First-principles data

Compound	Space group	System	Functional	Remark	Electron-phonon resistivity at 300 K [μΩ cm]	lab value
SrZn2Ag3	P6/mmm	-	r2SCAN	-	10	-
SrLuPt2Ga2	P-3m1	-	r2SCAN	-	23	-
ScPt2Cd	I-4m2	on the lattice of ScPt2In	r2SCAN	-	12	-
Ta2NbC2	C2/c	-	PBEsol	-	16	-
BaPdZn2	R3m	-	PBEsol	-	30	-
LaCoNiB2	I-4m2	-	r2SCAN	-	16	-
SrLaAg2Sb2	P-3m1	-	r2SCAN	-	88	-
TiRh	Cmmm	-	r2SCAN	-	36	-
WNiB	Cmcm	-	PBEsol	-	15	-
CaAg5Ga	I-4m2	-	r2SCAN	-	22	-
orthorhombic OsB2	Pmmn	+2% biaxial strain in the (001) plane, other dimensions held	r2SCAN	-	33	unstrained OsB2 (orthorhombic, Pmmn): resistivity 36 μΩ cm (ceramic, 300 K, four-probe ac resistivity)
SrYRu2Si2	P4mm	on the lattice of LaYRu2Si2	r2SCAN	-	75	-
CoCuW2P4	P-3m1	-	PBEsol	-	33	-
CaPt3B	P4mm	-	r2SCAN	-	19	-
CaTiIr2	P4/mmm	-	r2SCAN	-	5	-
HfZrTi2N2	Pm	-	PBEsol	-	30	-
Sr5Ga	P4/mmm	on the lattice of Ca5Ga	r2SCAN	doubtful	111	-
NbCd3	Pm-3m	-	r2SCAN	-	14	-
BaAgCuSi	R3m	-	PBEsol	-	25	-
Ti2AlC MAX phase	-	-	r2SCAN	-	11	resistivity 23 μΩ cm (300 K)
La2ScZrP4	P2/m	on the lattice of Y2ScZrP4	r2SCAN	-	16	-
CaLaPdCu	F-43m	-	PBEsol	-	29	-
Hf2Nb2N3	Imm2	on the lattice of Hf2W2N3	r2SCAN	-	43	-
Hf2Sn	P63/mmc	-	PBEsol	-	38	-